Relaxed structures from a DFT study of Rh on Mo's site in MoTe2 (P63/mmc)

They can include metastable forms and reference structures, such as a clean host or a free molecule. Learned potentials proposed many of the starting structures, and made any amorphous part.

A periodic cell (Mo17RhTe36, charge +1), relaxed in r2SCAN+rVV10:
54
Lattice="10.6266 0 0 5.3133 9.2029 0 0 0 14.1809" pbc="T T T"
Te 5.324 1.027 1.724
Te 7.094 4.106 1.725
Te 5.327 7.127 1.707
Te 8.9 7.195 1.655
Te 12.385 7.178 1.725
Te 3.543 4.098 1.784
Te 10.579 4.173 1.8
Te 1.767 0.949 1.851
Te 8.978 1.067 1.917
Mo 3.587 2.021 3.55
Mo 5.356 5.134 3.55
Mo 12.379 5.167 3.55
Mo 7.135 7.968 3.55
Mo 14.194 8.046 3.548
Mo 10.615 8.197 3.549
Mo 7.016 2.104 3.551
Rh 10.785 2.217 3.55
Mo 8.757 5.262 3.55
Te 1.767 0.949 5.249
Te 8.979 1.065 5.183
Te 3.543 4.097 5.316
Te 10.58 4.175 5.299
Te 5.322 1.026 5.375
Te 7.095 4.105 5.376
Te 5.325 7.126 5.39
Te 8.899 7.196 5.444
Te 12.388 7.179 5.374
Te 3.526 2.033 8.83
Te 7.074 2.035 8.833
Te 10.615 2.035 8.831
Te 5.298 5.097 8.836
Te 8.84 5.103 8.835
Te 12.385 5.101 8.83
Te 7.07 8.171 8.836
Te 10.617 8.176 8.84
Te 14.158 8.171 8.833
Mo 1.762 1.019 10.627
Mo 5.306 1.024 10.625
Mo 8.852 1.019 10.625
Mo 3.531 4.081 10.625
Mo 7.076 4.083 10.626
Mo 10.619 4.084 10.622
Mo 5.305 7.149 10.624
Mo 12.395 7.15 10.625
Mo 8.848 7.154 10.625
Te 3.527 2.034 12.421
Te 7.074 2.034 12.419
Te 10.614 2.037 12.418
Te 5.296 5.098 12.416
Te 8.843 5.101 12.414
Te 12.383 5.1 12.419
Te 7.069 8.169 12.416
Te 10.619 8.172 12.412
Te 14.158 8.17 12.417

A periodic cell (Mo17RhTe36, charge -3), relaxed in r2SCAN+rVV10 with forces of up to 0.11 eV/Å left:
54
Lattice="10.6266 0 0 5.3133 9.2029 0 0 0 14.1809" pbc="T T T"
Te 8.916 7.126 1.608
Te 12.366 7.148 1.594
Te 3.524 4.083 1.746
Te 7.024 4.124 1.685
Te 1.814 0.95 1.769
Te 5.328 0.95 1.792
Te 8.951 1.095 1.944
Te 10.581 4.134 1.904
Te 5.324 7.241 1.877
Mo 3.548 2.034 3.54
Rh 10.878 2.09 3.543
Mo 6.995 2.173 3.546
Mo 5.306 5.067 3.544
Mo 8.65 5.26 3.548
Mo 12.466 5.283 3.542
Mo 10.638 7.978 3.544
Mo 7.362 8.082 3.542
Mo 13.915 8.077 3.545
Te 8.952 1.092 5.151
Te 10.586 4.135 5.182
Te 5.324 7.237 5.217
Te 1.815 0.95 5.312
Te 5.322 0.95 5.296
Te 3.52 4.084 5.339
Te 7.024 4.122 5.402
Te 8.913 7.128 5.481
Te 12.367 7.147 5.494
Te 3.537 2.047 8.822
Te 7.072 2.043 8.819
Te 10.63 2.049 8.838
Te 5.3 5.104 8.823
Te 8.841 5.106 8.839
Te 12.39 5.109 8.819
Te 7.082 8.178 8.822
Te 10.625 8.182 8.847
Te 14.178 8.19 8.844
Mo 1.785 1.017 10.628
Mo 5.309 1.05 10.631
Mo 8.847 1.056 10.633
Mo 3.529 4.092 10.628
Mo 7.061 4.074 10.632
Mo 10.631 4.1 10.63
Mo 5.334 7.146 10.628
Mo 12.414 7.146 10.629
Mo 8.834 7.16 10.631
Te 3.534 2.049 12.438
Te 7.069 2.042 12.446
Te 10.633 2.046 12.424
Te 5.296 5.102 12.435
Te 8.841 5.103 12.422
Te 12.39 5.106 12.437
Te 7.08 8.178 12.438
Te 10.626 8.18 12.415
Te 14.176 8.187 12.415

A periodic cell (Mo37RhTe76, charge -2, atomic moments summing to 1 μB), relaxed in r2SCAN+rVV10:
114
Lattice="-12.3977 -9.2029 0 -14.1688 6.1353 0 -7.0844 0 -14.1809" pbc="T T T"
Te -28.285 -2.088 -12.454
Te -10.715 -2.072 -12.512
Te -21.245 -1.965 -12.481
Te -17.729 -1.994 -12.479
Te -12.431 0.974 -12.487
Te -17.618 4.051 -12.515
Te -26.521 -5.141 -12.413
Te -22.993 -5.12 -12.42
Te -15.96 -5.132 -12.427
Te -14.203 -2.064 -12.409
Te -24.765 -2.043 -12.432
Te -26.586 0.997 -12.425
Te -15.933 1.013 -12.434
Te -23.043 1.066 -12.425
Te -19.479 1.062 -12.415
Te -21.259 4.16 -12.376
Te -17.677 -8.225 -12.344
Te -19.491 -5.085 -12.34
Te -8.822 1.043 -12.267
Mo -15.818 -7.187 -10.635
Rh -19.363 -7.117 -10.637
Mo -28.32 -4.13 -10.637
Mo -24.757 -4.08 -10.637
Mo -14.191 -4.121 -10.633
Mo -17.663 -3.953 -10.635
Mo -21.305 -3.916 -10.636
Mo -26.546 -1.058 -10.636
Mo -9.056 -1.146 -10.635
Mo -23.001 -0.988 -10.637
Mo -19.479 -1.006 -10.636
Mo -15.987 -1.016 -10.634
Mo -12.408 -1.034 -10.633
Mo -14.148 1.985 -10.635
Mo -10.796 2.018 -10.635
Mo -24.839 2.074 -10.636
Mo -21.265 2.069 -10.638
Mo -17.67 2.076 -10.637
Mo -19.276 4.979 -10.637
Te -8.82 1.042 -9.004
Te -17.677 -8.226 -8.929
Te -22.996 -5.118 -8.852
Te -19.493 -5.087 -8.931
Te -14.203 -2.065 -8.857
Te -19.48 1.062 -8.86
Te -14.123 4.064 -8.86
Te -21.257 4.16 -8.897
Te -15.962 -5.134 -8.844
Te -12.414 -5.141 -8.845
Te -28.284 -2.09 -8.818
Te -10.713 -2.076 -8.759
Te -24.762 -2.046 -8.841
Te -21.247 -1.965 -8.792
Te -17.731 -1.996 -8.79
Te -15.934 1.014 -8.837
Te -12.43 0.975 -8.782
Te -23.04 1.065 -8.85
Te -17.618 4.049 -8.759
Te -19.477 -7.159 -5.35
Te -8.858 -1.022 -5.353
Te -10.624 2.044 -5.351
Te -15.936 -7.159 -5.342
Te -12.396 -7.16 -5.338
Te -24.797 -4.091 -5.34
Te -21.251 -4.087 -5.349
Te -17.708 -4.09 -5.347
Te -14.168 -4.091 -5.342
Te -10.63 -4.095 -5.34
Te -23.027 -1.021 -5.339
Te -19.482 -1.019 -5.343
Te -15.937 -1.02 -5.339
Te -12.402 -1.026 -5.339
Te -5.31 -1.023 -5.346
Te -21.256 2.043 -5.346
Te -17.712 2.044 -5.337
Te -14.171 2.051 -5.34
Te -15.935 5.112 -5.336
Mo -19.478 -5.112 -3.552
Mo -7.087 -2.046 -3.553
Mo -8.852 1.022 -3.552
Mo -14.166 -8.18 -3.54
Mo -23.022 -5.113 -3.548
Mo -15.938 -5.111 -3.544
Mo -12.399 -5.113 -3.54
Mo -8.855 -5.113 -3.541
Mo -24.794 -2.046 -3.54
Mo -21.253 -2.043 -3.546
Mo -17.711 -2.045 -3.546
Mo -14.171 -2.048 -3.54
Mo -10.626 -2.045 -3.548
Mo -19.486 1.024 -3.543
Mo -15.938 1.025 -3.54
Mo -12.399 1.027 -3.549
Mo -5.312 1.023 -3.546
Mo -17.71 4.092 -3.542
Mo -14.167 4.091 -3.536
Te -21.248 -4.092 -1.753
Te -8.853 -1.022 -1.754
Te -5.319 -1.024 -1.752
Te -10.623 2.042 -1.754
Te -7.083 2.046 -1.752
Te -15.939 -7.158 -1.744
Te -12.395 -7.159 -1.74
Te -24.789 -4.092 -1.74
Te -17.711 -4.092 -1.747
Te -14.168 -4.093 -1.739
Te -10.627 -4.089 -1.743
Te -7.086 -4.087 -1.746
Te -23.023 -1.025 -1.741
Te -19.482 -1.023 -1.748
Te -15.942 -1.022 -1.745
Te -12.396 -1.019 -1.749
Te -17.713 2.044 -1.746
Te -14.165 2.046 -1.74
Te -15.941 5.115 -1.737

A periodic cell (Mo37RhTe76, charge -1, atomic moments summing to 1.8 μB), relaxed in r2SCAN+rVV10:
114
Lattice="-12.3977 -9.2029 0 -14.1688 6.1353 0 -7.0844 0 -14.1809" pbc="T T T"
Te -23.036 -5.084 -12.455
Te -10.67 -2.053 -12.511
Te -21.252 -1.981 -12.467
Te -12.388 1 -12.469
Te -17.606 4.027 -12.515
Te -17.644 -8.257 -12.372
Te -26.53 -5.142 -12.419
Te -19.532 -5.069 -12.363
Te -15.943 -5.132 -12.432
Te -28.287 -2.08 -12.44
Te -14.163 -2.056 -12.412
Te -24.77 -2.032 -12.432
Te -17.714 -2.046 -12.446
Te -26.56 1.016 -12.425
Te -19.466 1.036 -12.42
Te -15.919 0.993 -12.433
Te -23.023 1.061 -12.427
Te -21.232 4.144 -12.379
Te -8.741 1.11 -12.24
Mo -15.857 -7.181 -10.635
Rh -19.209 -7.046 -10.636
Mo -28.319 -4.137 -10.637
Mo -24.779 -4.078 -10.636
Mo -17.693 -4.06 -10.634
Mo -14.172 -4.114 -10.634
Mo -21.375 -3.958 -10.635
Mo -9.011 -1.118 -10.635
Mo -26.541 -1.036 -10.636
Mo -23 -0.986 -10.636
Mo -19.476 -1.029 -10.635
Mo -15.954 -1.04 -10.634
Mo -12.362 -1.019 -10.635
Mo -14.14 1.987 -10.636
Mo -24.807 2.092 -10.636
Mo -21.243 2.051 -10.635
Mo -17.666 2.052 -10.636
Mo -10.748 2.111 -10.636
Mo -19.257 4.973 -10.636
Te -8.741 1.109 -9.032
Te -17.644 -8.256 -8.899
Te -19.534 -5.072 -8.907
Te -14.163 -2.056 -8.857
Te -19.465 1.035 -8.852
Te -21.231 4.145 -8.891
Te -14.133 4.061 -8.854
Te -23.039 -5.084 -8.817
Te -15.943 -5.132 -8.836
Te -12.389 -5.12 -8.846
Te -28.287 -2.081 -8.833
Te -10.67 -2.054 -8.76
Te -24.769 -2.033 -8.839
Te -21.253 -1.981 -8.804
Te -17.716 -2.045 -8.823
Te -15.92 0.995 -8.838
Te -12.388 1.001 -8.802
Te -23.023 1.061 -8.844
Te -17.604 4.026 -8.758
Te -19.48 -7.159 -5.346
Te -15.939 -7.159 -5.344
Te -12.397 -7.159 -5.342
Te -24.799 -4.089 -5.341
Te -21.255 -4.087 -5.345
Te -17.712 -4.091 -5.347
Te -14.171 -4.09 -5.342
Te -10.629 -4.094 -5.341
Te -23.028 -1.021 -5.34
Te -19.482 -1.019 -5.343
Te -15.939 -1.021 -5.341
Te -12.401 -1.024 -5.34
Te -8.856 -1.019 -5.35
Te -5.31 -1.023 -5.343
Te -21.256 2.044 -5.346
Te -17.711 2.044 -5.338
Te -14.17 2.05 -5.34
Te -10.622 2.044 -5.347
Te -15.936 5.113 -5.337
Mo -7.086 -2.046 -3.55
Mo -14.167 -8.178 -3.544
Mo -23.024 -5.113 -3.546
Mo -19.481 -5.113 -3.549
Mo -15.942 -5.113 -3.546
Mo -12.399 -5.114 -3.543
Mo -8.857 -5.113 -3.542
Mo -24.796 -2.045 -3.542
Mo -21.254 -2.043 -3.546
Mo -17.712 -2.045 -3.546
Mo -14.171 -2.046 -3.542
Mo -10.626 -2.045 -3.548
Mo -19.485 1.024 -3.544
Mo -15.938 1.023 -3.542
Mo -12.398 1.025 -3.548
Mo -8.853 1.022 -3.547
Mo -5.312 1.024 -3.545
Mo -17.709 4.092 -3.542
Mo -14.168 4.092 -3.538
Te -21.25 -4.09 -1.752
Te -12.396 -1.02 -1.75
Te -8.855 -1.024 -1.751
Te -5.318 -1.023 -1.751
Te -10.625 2.042 -1.752
Te -15.938 -7.157 -1.745
Te -12.397 -7.157 -1.743
Te -24.792 -4.091 -1.743
Te -17.714 -4.09 -1.748
Te -14.171 -4.091 -1.746
Te -10.63 -4.09 -1.745
Te -7.086 -4.088 -1.747
Te -23.026 -1.024 -1.743
Te -19.483 -1.021 -1.748
Te -15.943 -1.021 -1.746
Te -17.712 2.044 -1.748
Te -14.167 2.046 -1.742
Te -7.084 2.046 -1.749
Te -15.94 5.119 -1.74

A periodic cell (Mo37RhTe76, charge -1, atomic moments summing to 1.8 μB), relaxed in r2SCAN+rVV10:
114
Lattice="-12.3977 -9.2029 0 -14.1688 6.1353 0 -7.0844 0 -14.1809" pbc="T T T"
Te -10.676 -2.056 -12.513
Te -21.251 -1.958 -12.479
Te -12.401 0.988 -12.48
Te -17.601 4.03 -12.516
Te -17.652 -8.258 -12.37
Te -26.521 -5.142 -12.417
Te -23.015 -5.098 -12.432
Te -19.53 -5.069 -12.363
Te -15.945 -5.132 -12.434
Te -28.291 -2.08 -12.437
Te -14.169 -2.061 -12.414
Te -24.767 -2.033 -12.432
Te -17.716 -2.041 -12.444
Te -26.563 1.014 -12.425
Te -19.465 1.045 -12.421
Te -15.921 0.994 -12.434
Te -23.024 1.067 -12.429
Te -21.232 4.145 -12.378
Te -8.743 1.094 -12.245
Mo -15.865 -7.177 -10.635
Rh -19.222 -7.046 -10.636
Mo -28.313 -4.138 -10.637
Mo -24.768 -4.077 -10.636
Mo -17.692 -4.058 -10.634
Mo -14.175 -4.117 -10.634
Mo -21.336 -3.914 -10.635
Mo -9.016 -1.126 -10.635
Mo -26.541 -1.037 -10.636
Mo -23.004 -0.978 -10.636
Mo -19.475 -1.015 -10.635
Mo -15.954 -1.038 -10.634
Mo -12.371 -1.028 -10.635
Mo -14.14 1.987 -10.636
Mo -24.81 2.091 -10.636
Mo -21.244 2.054 -10.635
Mo -17.663 2.056 -10.636
Mo -10.76 2.061 -10.636
Mo -19.253 4.972 -10.636
Te -8.743 1.094 -9.027
Te -17.651 -8.257 -8.901
Te -19.532 -5.071 -8.907
Te -14.169 -2.061 -8.854
Te -21.23 4.146 -8.892
Te -14.124 4.061 -8.856
Te -23.018 -5.097 -8.84
Te -15.945 -5.133 -8.834
Te -12.392 -5.122 -8.846
Te -28.291 -2.081 -8.835
Te -10.676 -2.057 -8.759
Te -24.765 -2.034 -8.84
Te -21.252 -1.958 -8.793
Te -17.718 -2.04 -8.824
Te -19.463 1.045 -8.85
Te -15.921 0.996 -8.837
Te -12.402 0.989 -8.791
Te -23.025 1.067 -8.843
Te -17.6 4.029 -8.757
Te -19.48 -7.159 -5.346
Te -15.938 -7.159 -5.344
Te -12.397 -7.159 -5.342
Te -24.798 -4.09 -5.34
Te -21.255 -4.088 -5.344
Te -17.712 -4.091 -5.346
Te -14.171 -4.089 -5.342
Te -10.629 -4.094 -5.341
Te -23.028 -1.021 -5.34
Te -19.482 -1.019 -5.343
Te -15.939 -1.021 -5.341
Te -12.401 -1.023 -5.34
Te -8.856 -1.019 -5.35
Te -5.31 -1.023 -5.343
Te -21.256 2.044 -5.346
Te -17.711 2.044 -5.338
Te -14.17 2.05 -5.34
Te -10.622 2.044 -5.347
Te -15.936 5.113 -5.337
Mo -7.086 -2.046 -3.55
Mo -14.167 -8.178 -3.544
Mo -23.024 -5.113 -3.546
Mo -19.481 -5.114 -3.549
Mo -15.942 -5.113 -3.546
Mo -12.399 -5.114 -3.544
Mo -8.857 -5.113 -3.542
Mo -24.796 -2.045 -3.542
Mo -21.254 -2.043 -3.546
Mo -17.712 -2.045 -3.546
Mo -14.171 -2.045 -3.542
Mo -10.626 -2.045 -3.548
Mo -19.485 1.024 -3.545
Mo -15.938 1.023 -3.542
Mo -12.397 1.025 -3.547
Mo -8.853 1.022 -3.547
Mo -5.312 1.024 -3.545
Mo -17.709 4.092 -3.542
Mo -14.168 4.091 -3.538
Te -21.25 -4.09 -1.752
Te -12.396 -1.02 -1.75
Te -8.855 -1.024 -1.751
Te -5.318 -1.023 -1.752
Te -10.625 2.042 -1.751
Te -15.938 -7.157 -1.745
Te -12.397 -7.157 -1.744
Te -24.792 -4.091 -1.743
Te -17.714 -4.09 -1.749
Te -14.171 -4.091 -1.746
Te -10.63 -4.09 -1.745
Te -7.086 -4.088 -1.747
Te -23.026 -1.024 -1.743
Te -19.483 -1.021 -1.748
Te -15.943 -1.021 -1.746
Te -17.712 2.044 -1.748
Te -14.167 2.046 -1.741
Te -7.084 2.046 -1.748
Te -15.94 5.119 -1.74

A periodic cell (Mo37RhTe76, charge +1), relaxed in r2SCAN+rVV10:
114
Lattice="-12.3977 -9.2029 0 -14.1688 6.1353 0 -7.0844 0 -14.1809" pbc="T T T"
Te -19.48 -4.995 -12.477
Te -28.368 -2.063 -12.451
Te -10.623 -2.072 -12.463
Te -12.357 1.01 -12.452
Te -21.249 3.996 -12.473
Te -17.701 4.066 -12.464
Te -26.568 -5.121 -12.417
Te -23.014 -5.118 -12.438
Te -15.946 -5.123 -12.437
Te -24.821 -2.056 -12.439
Te -14.138 -2.052 -12.427
Te -21.263 -2.016 -12.438
Te -17.685 -2.019 -12.437
Te -26.582 1.001 -12.432
Te -23.045 1.001 -12.426
Te -19.459 1.011 -12.43
Te -15.908 1.017 -12.436
Te -17.83 -8.208 -12.299
Te -8.73 0.996 -12.296
Mo -15.934 -7.159 -10.636
Rh -19.477 -6.831 -10.635
Mo -28.367 -4.091 -10.636
Mo -24.782 -4.09 -10.637
Mo -21.228 -4.069 -10.636
Mo -17.729 -4.073 -10.636
Mo -14.176 -4.102 -10.635
Mo -8.817 -1.206 -10.634
Mo -26.6 -1.049 -10.635
Mo -23.051 -1.044 -10.636
Mo -19.47 -1.025 -10.636
Mo -15.907 -1.026 -10.636
Mo -12.353 -1.02 -10.636
Mo -24.825 2.036 -10.635
Mo -21.249 2.007 -10.635
Mo -17.672 2.043 -10.635
Mo -14.128 2.021 -10.637
Mo -10.625 2.049 -10.636
Mo -19.507 4.929 -10.635
Te -17.828 -8.208 -8.971
Te -8.73 0.997 -8.975
Te -14.168 4.083 -8.856
Te -23.015 -5.118 -8.835
Te -15.946 -5.122 -8.833
Te -12.412 -5.135 -8.837
Te -19.48 -4.996 -8.794
Te -28.368 -2.063 -8.82
Te -24.82 -2.057 -8.834
Te -14.139 -2.051 -8.844
Te -10.625 -2.072 -8.808
Te -21.262 -2.016 -8.835
Te -17.685 -2.019 -8.834
Te -23.044 0.999 -8.845
Te -19.459 1.01 -8.841
Te -15.907 1.017 -8.837
Te -12.357 1.01 -8.822
Te -21.248 3.995 -8.796
Te -17.7 4.066 -8.807
Te -19.48 -7.156 -5.338
Te -15.945 -7.159 -5.345
Te -12.399 -7.158 -5.344
Te -24.797 -4.092 -5.341
Te -21.254 -4.086 -5.337
Te -17.711 -4.088 -5.338
Te -14.17 -4.089 -5.342
Te -10.624 -4.092 -5.342
Te -23.026 -1.023 -5.34
Te -19.483 -1.022 -5.339
Te -15.941 -1.022 -5.343
Te -12.396 -1.023 -5.344
Te -8.852 -1.017 -5.342
Te -5.312 -1.018 -5.34
Te -21.255 2.04 -5.339
Te -17.712 2.045 -5.341
Te -14.167 2.047 -5.343
Te -10.618 2.044 -5.346
Te -15.94 5.111 -5.34
Mo -14.17 -8.178 -3.549
Mo -23.025 -5.114 -3.545
Mo -19.482 -5.112 -3.543
Mo -15.94 -5.115 -3.545
Mo -12.398 -5.112 -3.547
Mo -8.858 -5.116 -3.541
Mo -24.798 -2.045 -3.547
Mo -21.256 -2.042 -3.541
Mo -17.711 -2.044 -3.543
Mo -14.17 -2.043 -3.547
Mo -10.625 -2.044 -3.549
Mo -7.084 -2.046 -3.547
Mo -19.482 1.022 -3.544
Mo -15.939 1.022 -3.547
Mo -12.394 1.023 -3.55
Mo -8.852 1.026 -3.542
Mo -5.313 1.026 -3.54
Mo -17.711 4.091 -3.544
Mo -14.17 4.09 -3.543
Te -12.398 -7.156 -1.752
Te -14.168 -4.087 -1.751
Te -10.627 -4.087 -1.751
Te -12.395 -1.021 -1.753
Te -8.853 -1.023 -1.75
Te -14.167 2.041 -1.751
Te -15.934 -7.158 -1.744
Te -24.796 -4.088 -1.748
Te -21.254 -4.09 -1.748
Te -17.709 -4.091 -1.748
Te -7.084 -4.091 -1.748
Te -23.032 -1.027 -1.742
Te -19.482 -1.022 -1.747
Te -15.939 -1.021 -1.747
Te -5.314 -1.023 -1.749
Te -17.709 2.044 -1.749
Te -10.627 2.044 -1.749
Te -7.082 2.047 -1.743
Te -15.94 5.118 -1.748

A periodic cell (Mo37RhTe76, charge -2, atomic moments summing to 0.9 μB), relaxed in r2SCAN+rVV10:
114
Lattice="-12.3977 -9.2029 0 -14.1688 6.1353 0 -7.0844 0 -14.1809" pbc="T T T"
Te -10.689 -2.063 -12.5
Te -17.728 -2.016 -12.455
Te -21.26 -1.946 -12.494
Te -12.417 0.981 -12.492
Te -17.63 4.045 -12.505
Te -17.666 -8.261 -12.382
Te -26.529 -5.14 -12.415
Te -22.998 -5.106 -12.413
Te -15.964 -5.13 -12.442
Te -28.313 -2.076 -12.434
Te -14.187 -2.063 -12.403
Te -24.776 -2.038 -12.433
Te -26.587 1.004 -12.432
Te -15.929 1.006 -12.438
Te -23.047 1.063 -12.42
Te -19.474 1.052 -12.414
Te -21.255 4.12 -12.404
Te -19.524 -5.068 -12.344
Te -8.762 1.068 -12.239
Mo -15.884 -7.164 -10.637
Rh -19.246 -7.071 -10.638
Mo -28.333 -4.131 -10.637
Mo -24.774 -4.073 -10.638
Mo -14.196 -4.132 -10.635
Mo -17.672 -4.014 -10.636
Mo -21.314 -3.875 -10.636
Mo -8.996 -1.158 -10.634
Mo -26.553 -1.042 -10.637
Mo -23.008 -0.988 -10.635
Mo -19.496 -1.013 -10.636
Mo -15.976 -1.017 -10.635
Mo -12.383 -1.022 -10.635
Mo -14.145 1.981 -10.636
Mo -10.789 2.027 -10.636
Mo -24.849 2.079 -10.635
Mo -21.26 2.065 -10.636
Mo -17.661 2.065 -10.636
Mo -19.32 4.957 -10.637
Te -8.764 1.068 -9.032
Te -17.667 -8.261 -8.895
Te -23.001 -5.105 -8.86
Te -19.526 -5.071 -8.929
Te -14.187 -2.063 -8.865
Te -23.045 1.062 -8.851
Te -19.474 1.051 -8.859
Te -21.254 4.118 -8.868
Te -14.131 4.064 -8.861
Te -15.964 -5.132 -8.83
Te -12.417 -5.133 -8.839
Te -28.315 -2.075 -8.84
Te -10.689 -2.065 -8.771
Te -24.777 -2.039 -8.84
Te -17.73 -2.018 -8.816
Te -21.259 -1.946 -8.778
Te -15.929 1.008 -8.834
Te -12.417 0.982 -8.779
Te -17.63 4.046 -8.769
Te -8.857 -1.019 -5.351
Te -19.477 -7.159 -5.348
Te -15.938 -7.159 -5.342
Te -12.398 -7.16 -5.341
Te -24.798 -4.091 -5.341
Te -21.253 -4.088 -5.346
Te -17.711 -4.09 -5.347
Te -14.17 -4.09 -5.343
Te -10.63 -4.094 -5.341
Te -23.028 -1.021 -5.341
Te -19.481 -1.02 -5.344
Te -15.939 -1.022 -5.34
Te -12.403 -1.025 -5.34
Te -5.31 -1.023 -5.345
Te -21.258 2.042 -5.345
Te -17.713 2.045 -5.338
Te -14.171 2.05 -5.341
Te -10.621 2.043 -5.35
Te -15.936 5.112 -5.338
Mo -7.087 -2.046 -3.551
Mo -14.167 -8.181 -3.542
Mo -23.023 -5.114 -3.547
Mo -19.479 -5.113 -3.549
Mo -15.941 -5.111 -3.544
Mo -12.401 -5.114 -3.542
Mo -8.859 -5.116 -3.541
Mo -24.795 -2.046 -3.541
Mo -21.255 -2.043 -3.546
Mo -17.713 -2.048 -3.544
Mo -14.171 -2.049 -3.54
Mo -10.626 -2.045 -3.548
Mo -19.486 1.022 -3.543
Mo -15.938 1.024 -3.542
Mo -12.398 1.026 -3.548
Mo -8.852 1.021 -3.549
Mo -5.312 1.021 -3.544
Mo -17.711 4.092 -3.541
Mo -14.169 4.089 -3.537
Te -21.25 -4.091 -1.751
Te -8.855 -1.024 -1.751
Te -10.623 2.042 -1.752
Te -15.939 -7.158 -1.743
Te -12.396 -7.158 -1.741
Te -24.791 -4.093 -1.742
Te -17.713 -4.093 -1.744
Te -14.17 -4.092 -1.741
Te -10.63 -4.089 -1.744
Te -7.087 -4.088 -1.746
Te -23.025 -1.027 -1.74
Te -19.484 -1.024 -1.746
Te -15.944 -1.021 -1.745
Te -12.396 -1.02 -1.748
Te -5.319 -1.025 -1.748
Te -17.714 2.043 -1.746
Te -14.166 2.044 -1.74
Te -7.083 2.046 -1.748
Te -15.94 5.117 -1.738

A periodic cell (Mo37RhTe76, atomic moments summing to 0.9 μB), relaxed in r2SCAN+rVV10:
114
Lattice="-12.3977 -9.2029 0 -14.1688 6.1353 0 -7.0844 0 -14.1809" pbc="T T T"
Te -19.484 -4.98 -12.485
Te -28.332 -2.065 -12.471
Te -10.636 -2.054 -12.458
Te -12.394 1.006 -12.475
Te -21.257 4.034 -12.47
Te -17.701 4.087 -12.464
Te -26.565 -5.118 -12.413
Te -23.012 -5.115 -12.428
Te -15.953 -5.12 -12.425
Te -24.806 -2.047 -12.438
Te -21.259 -2.002 -12.437
Te -17.697 -2.009 -12.437
Te -14.152 -2.047 -12.421
Te -26.585 1.008 -12.431
Te -23.047 1.023 -12.423
Te -19.468 1.037 -12.426
Te -15.923 1.027 -12.436
Te -17.812 -8.169 -12.28
Te -8.751 1.04 -12.276
Mo -15.858 -7.18 -10.636
Rh -19.475 -6.816 -10.635
Mo -28.361 -4.077 -10.637
Mo -24.783 -4.08 -10.638
Mo -17.731 -4.051 -10.636
Mo -14.175 -4.097 -10.634
Mo -21.236 -4.046 -10.637
Mo -8.833 -1.183 -10.635
Mo -26.589 -1.047 -10.636
Mo -23.04 -1.024 -10.636
Mo -19.474 -1.004 -10.637
Mo -15.925 -1.013 -10.636
Mo -12.37 -1.003 -10.635
Mo -24.832 2.05 -10.635
Mo -21.255 2.038 -10.636
Mo -14.14 2.015 -10.636
Mo -10.709 2.031 -10.636
Mo -17.676 2.065 -10.636
Mo -19.503 4.95 -10.636
Te -17.81 -8.17 -8.991
Te -8.752 1.038 -8.996
Te -14.166 4.086 -8.862
Te -23.013 -5.115 -8.847
Te -15.954 -5.121 -8.846
Te -12.415 -5.129 -8.839
Te -19.484 -4.98 -8.785
Te -28.332 -2.066 -8.802
Te -10.636 -2.053 -8.811
Te -24.806 -2.048 -8.836
Te -21.257 -2.003 -8.836
Te -17.698 -2.008 -8.836
Te -14.153 -2.046 -8.848
Te -23.046 1.021 -8.848
Te -19.466 1.034 -8.845
Te -15.922 1.027 -8.836
Te -12.394 1.007 -8.798
Te -21.255 4.033 -8.801
Te -17.701 4.087 -8.808
Te -19.479 -7.157 -5.339
Te -15.945 -7.159 -5.345
Te -12.398 -7.157 -5.344
Te -24.797 -4.093 -5.343
Te -21.256 -4.086 -5.339
Te -17.709 -4.088 -5.339
Te -14.17 -4.089 -5.342
Te -10.625 -4.091 -5.343
Te -23.025 -1.023 -5.341
Te -19.482 -1.021 -5.34
Te -15.94 -1.022 -5.342
Te -12.397 -1.024 -5.344
Te -8.852 -1.017 -5.344
Te -5.312 -1.017 -5.34
Te -21.255 2.04 -5.34
Te -17.712 2.045 -5.341
Te -14.169 2.048 -5.341
Te -10.619 2.044 -5.347
Te -15.938 5.11 -5.34
Mo -14.17 -8.178 -3.549
Mo -23.026 -5.114 -3.545
Mo -19.482 -5.112 -3.545
Mo -15.94 -5.115 -3.544
Mo -12.398 -5.111 -3.546
Mo -8.858 -5.116 -3.542
Mo -24.798 -2.046 -3.548
Mo -21.256 -2.042 -3.541
Mo -17.711 -2.045 -3.543
Mo -14.17 -2.043 -3.546
Mo -10.625 -2.044 -3.549
Mo -7.085 -2.046 -3.548
Mo -19.482 1.023 -3.543
Mo -15.94 1.022 -3.546
Mo -12.395 1.023 -3.55
Mo -8.853 1.025 -3.542
Mo -5.313 1.025 -3.539
Mo -17.711 4.091 -3.543
Mo -14.169 4.091 -3.541
Te -12.398 -7.157 -1.751
Te -12.395 -1.021 -1.751
Te -15.934 -7.158 -1.743
Te -24.795 -4.087 -1.746
Te -21.254 -4.091 -1.749
Te -17.709 -4.091 -1.746
Te -14.168 -4.088 -1.749
Te -10.625 -4.087 -1.749
Te -7.084 -4.091 -1.747
Te -23.032 -1.026 -1.742
Te -19.482 -1.022 -1.747
Te -15.94 -1.021 -1.746
Te -8.853 -1.023 -1.749
Te -5.314 -1.024 -1.748
Te -17.71 2.045 -1.747
Te -14.166 2.041 -1.749
Te -10.627 2.044 -1.749
Te -7.083 2.048 -1.744
Te -15.94 5.118 -1.746
